compound & space group & system & functional & result & lab value \\
\hline
CsMn2Au4Zn2 & C2/m & - & r²SCAN & G 23 GPa; Young's modulus E 62 GPa & - \\
Th(SO$_4$)$_2$ & I4/m & - & DD-r²SCANH with spin-orbit coupling & calculated band gap 9.56 eV & - \\
LiMgMn$_2$S$_4$ & P1 & - & r²SCAN & calculated minimum direct band gap 0.33 eV & - \\
Sr$_3$NiCoO$_5$ & C2/c & - & r²SCAN+U & net magnetization 0.00 μB per atom & - \\
Mn$_3$SbTe$_2$ & P6$_3$/mmc & - & r²SCAN & maximum local magnetic moment 4.31 μB; net magnetization 0.33 T; abs(P(E$_F$)) 83 %; FM stabilisation energy against the most favourable competing order -73 meV per magnetic atom & - \\
Gd$_6$NiAl$_2$ & Immm & - & r²SCAN & volume per atom 27.0 Å^3/atom & - \\
LiMoF$_4$ & P2/c & - & r²SCAN & maximum local magnetic moment 1.15 μB; net magnetization 0.00 T & - \\
Rb$_2$MgHfO$_4$ & P2/c & - & r²SCAN & heat of formation -2.66 eV per atom & - \\
SrNiCo$_2$O$_6$ & P$\bar{1}$ & - & r²SCAN+U & maximum local magnetic moment 2.76 μB; net magnetization 0.00 T & - \\
kesterite-type Ag2ZnGeS4 & - & - & r²SCANh & calculated band gap 2.16 eV & Ag2ZnGeS4 (tetragonal, I-42m): band gap 2.5 eV \\
CsMg4P3 & Amm2 & - & HSEsol & volume per atom 25.6 Å^3/atom & - \\
NiSi3P4 & C2 & - & PBE & net magnetization 0.00 μB per atom & - \\
BeSO$_4$ & Pc & - & PBE & density ρ 2.37 g/cm³; formation energy with respect to competing phases 4 meV/atom; E$_{coh}$ 5.02 eV per atom & BeSO4 (I-4): density 2.44 g/cm³ (298 K) \\
Tl$_3$PO$_4$ & P6$_3$ & - & PBE & heat of formation -1.53 eV per atom & - \\
KAgF$_4$ & C2/m & - & r²SCAN & density ρ 3.65 g/cm³; formation energy with respect to competing phases 18 meV/atom; E$_{coh}$ 3.11 eV per atom & KAgF4 (KBrF4 type, I4/mcm): density 3.81 g/cm³ (powder, X-ray density) \\
Ba$_2$Fe$_4$Cr$_2$O$_{11}$ & R$\bar{3}$c & - & r²SCAN+U & heat of formation -2.22 eV per atom & - \\
K2Te & Fm-3m & - & r²SCAN+rVV10 & density ρ 2.55 g/cm³; formation energy with respect to competing phases -159 meV/atom; E$_{coh}$ 2.65 eV per atom & density 2.52 g/cm³ (fluorite, pycnometric), cohesive energy 2.52 eV per atom (heats of formation) \\
Zr$_3$Cu$_4$Si$_4$ & Immm & - & r²SCAN & volume per atom 14.8 Å^3/atom & - \\
CaNiSn & P4/nmm & - & r²SCAN & heat of formation -0.28 eV per atom & - \\
MgSO$_3$·5H$_2$O & P1 & species: H2O, start: crystal & r²SCAN+rVV10 & relative mass loss Δm/m$_0$ on full H$_2$O removal 46.3 % & - \\
C$_4$H$_2$O$_2$SCl$_2$ & C2/c & - & r²SCAN+D4 & calculated minimum direct band gap 2.44 eV & - \\
SrMgSi & Pnma & - & PBE & density ρ 3.04 g/cm³; formation energy with respect to competing phases 8 meV/atom; E$_{coh}$ 2.96 eV per atom; N(E$_F$) 0.02 per eV per atom & - \\
RbK3Ni2C4 & P-3m1 & - & r²SCAN+rVV10 & heat of formation 0.09 eV per atom & - \\
Lu7Sc5O18 & Pm & - & HSE06 & heat of formation -3.65 eV per atom & - \\
PbAuF3 & Pnma & - & r²SCAN & volume per atom 17.5 Å^3/atom & - \\
GaTaO$_4$ & Cmmm & - & r²SCAN & density ρ 8.01 g/cm³; formation energy with respect to competing phases 30 meV/atom; E$_{coh}$ 6.35 eV per atom & - \\
KNi$_2$In$_9$ & P6/mmm & - & r²SCAN & volume per atom 23.9 Å^3/atom & volume 23.64 Å³/atom (293 K, diffraction) \\
Ba$_3$NS & C2/m & - & HSE06 & volume per atom 35.0 Å^3/atom & - \\
EuOs$_3$B$_2$ & P6/mmm & - & r²SCAN & volume per atom 13.5 Å^3/atom & - \\
Ta$_5$Os$_2$Ir$_4$Ge$_5$ & I$\bar{4}$ & - & PBE & net magnetization 0.00 μB per atom & - \\
NaVN$_2$ & P4/nmm & - & HSE06 & calculated minimum direct band gap 0.82 eV & - \\
MoCl$_3$ & P$\bar{3}$1c & - & r²SCAN+U+rVV10 & maximum local magnetic moment 2.13 μB; net magnetization 0.00 T; FM stabilisation energy against the most favourable competing order -13 meV per magnetic atom & - \\